We ran r2SCAN on CaLa3Au4 (I4/mmm) and found that its L* value is 84, its redness (a*) is -8, its b* value is 27 and its chroma (C*ab) is 28.
We ran r²SCAN+rVV10 on LiGdTe2 (R-3m) and found that its electron effective mass m* is 0.44 m₀.
We ran r2SCAN on MgTe2O5 (Pbcn) and found that its mh* along c is 0.35 m₀, its hole effective mass along [010] is 1.1 m₀ and its effective mass of holes in the a direction is 1.5 m₀.
We ran r2SCAN on ZrHfLaN₃ (P2₁/m) and found that its N(EF) with SOC is 0.33 per eV per atom and its cohesive energy including spin-orbit coupling is 6.73 eV per atom.
When TaAgK₂S₄ (Fddd) is calculated with r²SCAN+rVV10 shifted to the HSE06 gap, the direct absorption onset at α = 1 μm⁻¹ is 3.48 eV, the theoretical onset–gap separation (E_onset − E_gap) is 0.07 eV, the direct absorption onset at α = 10 μm⁻¹ is 3.72 eV, the direct absorption coefficient at 589 nm is 0.00 per μm and the ideal PCE at 0.5 μm absorber thickness (direct transitions only) is 1.3 %.
When xenotime holmium phosphate is calculated with r2SCAN, the EFG Vzz (P) is -0.89 ×10²¹ V/m², the EFG asymmetry parameter η at the P site is 0.00, the EFG Vzz (O) is 9.01 ×10²¹ V/m², the EFG asymmetry parameter η at the O site is 0.14, the O quadrupolar coupling constant CQ (absolute value) is 5.58 MHz and the highest pure quadrupole resonance frequency of oxygen is 1.67 MHz.
We ran r2SCAN on Al₂PtNiTi₂ (P6̄m2) and found that its N(EF) with SOC is 0.54 per eV per atom and its cohesive energy including spin-orbit coupling is 5.10 eV per atom.
When Ru₄MnHf₃ (P4/mmm) is calculated with r2SCAN, the DOS(EF) is 0.44 per eV per atom.
When FeFr₄SbCl₁₂ (P4/mmm) is calculated with r²SCAN+U+rVV10, the average QTAIM charge of Fr is 0.88 e, the average QTAIM charge of Fe is 1.69 e, the average QTAIM charge of Sb is 2.34 e and the average QTAIM charge of Cl is -0.63 e.
When ZnCu₂Ni (P4/mmm) is calculated with r2SCAN, the V/N is 11.5 Å^3/atom. In the lab, it shows a volume of 12.01 Å³/atom (diffraction).
We ran r2SCAN on BaMg2Ga4 (Immm) and found that its E_f is -0.30 eV per atom.
We ran r2SCAN on CuGeF₆ (P1̄) and found that its DOS effective mass md* of the conduction band is 22 m₀, its effective density of states at the conduction band edge at room temperature is 2.6e+21 per cm³, its ΔE to next CB (same spin) is 2.90 eV, its mh* is 20 m₀, its mh* (DOS) is 15 m₀ and its effective density of states in the valence band at room temperature is 1.5e+21 per cm³.
We ran r2SCAN on Gd2Fe17N3 (R-3m) and found that its shear modulus of elasticity is 87.3 GPa, its elastic modulus (E) is 220 GPa, its Poisson ratio (ν) is 0.26, its density is 7.85 g/cm3, its bulk modulus under hydrostatic loading is 153 GPa and its elastic anisotropy index Aᵁ is 0.06.
When SnInRh (I4/mmm) is calculated with r2SCAN, the unscreened Drude plasma energy is 5.20 eV, the minimum principal-axis bare plasma energy ħω_p,min is 4.15 eV, the lowest volume plasmon energy Ep is 13.11 eV, the αs (opaque sample) is 44 %, the daylight transmission at 10 nm thickness is 31 % and the width of the energy range where the principal components of Re ε differ in sign is 0.00 eV.
When AlRhRuSc (F4̄3m) is calculated with r2SCAN, the interband imaginary permittivity ε″ at 3 eV is 11 and the interband imaginary permittivity ε″ at 5 eV is 15.
We ran r2SCAN on Al₄Ga₂Ba₃ (P6̄m2) and found that its E_f is -0.37 eV per atom.
When Ag₃ScBa₂Sb₄ (P4̄m2) is calculated with r²SCAN+rVV10, the B0 is 54 GPa.
We ran r2SCAN on In₂Pt₆H (Fm3̄m) and found that its mean Bader atomic volume of platinum is 17.3 Å³, its mean Bader atomic volume of indium is 13.1 Å³ and its mean Bader atomic volume of hydrogen is 2.3 Å³.
When Mn₁₁TiZr (Cm) is calculated with r2SCAN, the E_f is 0.01 eV per atom.
We ran r2SCAN on ZnNiCa (P6₃/mmc) and found that its interband imaginary permittivity ε″ at 3 eV is 8.7 and its interband imaginary permittivity ε″ at 5 eV is 2.2.
We ran r2SCAN on Mn2Hg5 (P4/mbm) and found that its dNN(Mn–Hg) is 2.92 Å.
We ran r²SCAN+rVV10 on Tl₂K₂RbCl₅ (Immm) and found that its V/N is 31.9 Å^3/atom.
When TiHfSb (P4/nmm) is calculated with r2SCAN, the interband imaginary permittivity ε″ at 3 eV is 13 and the interband imaginary permittivity ε″ at 5 eV is 8.8.
When SnIr₃Ca₂ (R3̄m) is calculated with r2SCAN, the dNN(Ir–Sn) is 2.68 Å and the dNN(Ca–Ir) is 3.15 Å.